Computed values

When Pb3HfZr2O9 (Cmmm) is calculated with PBEsol (remark: doubtful), the hole mass (harmonic mean over directions) is 0.471 m_e. When rhombohedral ScSbSTe2 (R3m) is calculated with PBE+D3(BJ), the density is 5.726 g/cm³, the mean distance to the nearest neighbour is 2.803 Å, the lattice constant a is 3.990 Å, the lattice constant c is 28.65 Å and the mean distance from the Sc site to its 6 nearest neighbours is 2.767 Å. When tetragonal ZnSnO2 (P4mm) is calculated with LDA, the volume is 16 Å³/atom. We ran PBEsol on cubic Cs2SnF6 (Fm-3m) and found that its volume is 21 Å³/atom. We ran vdW-DF-cx on wurtzite GaP (remark: without LO-TO splitting) and found that its highest zone-center phonon frequency is 363 cm-1. Experimentally, GaP (zinc blende, F-43m) has a highest zone-centre phonon of 367 cm⁻¹ (Raman spectroscopy). We ran PBEsol on β-GaAlO3 and found that its calculated band gap is 3.3 eV. As measured, GaAlO3 (alloy, R-3c) has a band gap of 6.45 eV (film, XPS energy-loss onset). When trigonal Ge7C (P3m1) is calculated with r2SCAN+rVV10, the calculated band gap is 0.0 eV. We ran rev-vdW-DF2 on hexagonal In2SbCl (P-6m2) and found that its lattice constant a is 3.785 Å, its lattice constant c is 20.58 Å, its density is 5.031 g/cm³ and its mean distance to the nearest neighbour is 2.842 Å.